Computed values

xenotime YPO4 [#141] by SevenNet-l3i5 (machine-learned potential) -> average volume per atom 12.3 Å3/atom; vs lab value: volume = 11.90 Å³/atom (diffraction)
KH [Fm-3m] by MACE-MPA-0 (machine-learned potential) -> bulk modulus B0 21 GPa; vs lab value: bulk modulus = 15.6 GPa (powder, high-pressure X-ray diffraction)
ScInN2 [#166] by PET-MAD-S 1.6 (machine-learned potential) -> elastic stiffness constant C44 89.94 GPa, Hill-averaged Poisson ratio 0.253, vL (polycrystal) 7.267 km/s, speed of sound (shear waves, polycrystal) 4.177 km/s, elastic-constant Debye temperature TD 604.8 K
FePI [Pmn21], +1% uniaxial strain along [010] by revPBE -> theoretical direct gap Eg,dir 0.441 eV
C15 ZrMo2, (001) plane strained biaxially by +0.8% by vdW-DF-cx -> average volume per atom 18.0 Å3/atom; vs lab value: unstrained ZrMo2 (Fd-3m): volume = 18.15 Å³/atom (diffraction)
tetragonal LaOBiS2 by PBE+D3(BJ)-ATM -> heat of formation -1.87 eV atom⁻¹
Sr3CdPtO6 [R-3c] by MACE-MPA-0 (machine-learned potential) -> average volume per atom 14.8 Å3/atom; vs lab value: volume = 14.14 Å³/atom (293 K, diffraction)
L12 Ni3Fe [#221], (001) plane strained biaxially by +2% by EAM (force field) -> strain energy Es 3.601 meV/atom, average in-plane stress (σxx + σyy)/2 (tensile > 0) 2.340 GPa
GaBN2 [#160], under an applied pressure of 5 GPa by r2SCAN -> average volume per atom 8.5 Å3/atom
TiZrO4 [#115] by MACE-MPA-0 (machine-learned potential) -> average volume per atom 11.1 Å3/atom
NbVNi6 [#12], -2% strain applied along the [001] axis by PBEsol -> density of states within about 0.2 eV of the Fermi energy 0.533 states/eV per atom, strain energy Es 2.375 meV/atom, longitudinal stress in uniaxial tension (+) or compression (−) -3.224 GPa
Si2C3 [#160] by GFN1-xTB (tight binding) (remark: doubtful: it relaxed to a cell whose proportions differ from the given one's by over 8%) -> density of states within about 0.2 eV of the Fermi energy 0.122 states/eV per atom
ZrZn3 [#221] by PBEsol -> crystallographic density Dx 7.410 g cm⁻³, average distance from each atom to its closest neighbor 2.834 Å, cell length a 4.008 Å, average distance from the Zr site to its 12 nearest neighbors 2.834 Å
Sn3SiO8 [#65] by rigid-ion Morse (force field) -> average volume per atom 11.0 Å3/atom
Fe2SeTe [#187], with the lattice vectors of Cd2SeTe by PBE -> net spin moment 1.71 Bohr magnetons per atom
Cd2SeTe [P3m1] by PBEsol -> average volume per atom 31.2 Å3/atom
HfZr3O8 [Cmmm], on the lattice of HfSn3O8 by HSE06@PBE -> theoretical direct gap Eg,dir 5.749 eV
TaSi3C4 [#156], +0.8% strain applied along the [0001] axis by PET-MAD-S 1.6 (machine-learned potential) -> average volume per atom 11.3 Å3/atom
MoReS3Se [P3m1] by PBE+D3(BJ) -> net spin moment 0.04 Bohr magnetons per atom
Th2N2Se [#139] by LDA -> heat of formation -2.12 eV atom⁻¹
NbSSe [#164] by rev-vdW-DF2 -> average volume per atom 20.3 Å3/atom
MoGeO4 [#65] by LDA (remark: without LO-TO splitting) -> highest optical phonon frequency at Γ 792 cm-1
GeSi2N4 [Imma], -0.8% biaxial strain in the (001) plane by GFN1-xTB (tight binding) -> mh* (harmonic average over directions) 1.394 m_e, strain energy Es 1.647 meV/atom, average in-plane stress (σxx + σyy)/2 (tensile > 0) -3.567 GPa
TiSiO4 [#187] by SevenNet-l3i5+D3(BJ) (machine-learned potential) -> heat of formation -2.85 eV atom⁻¹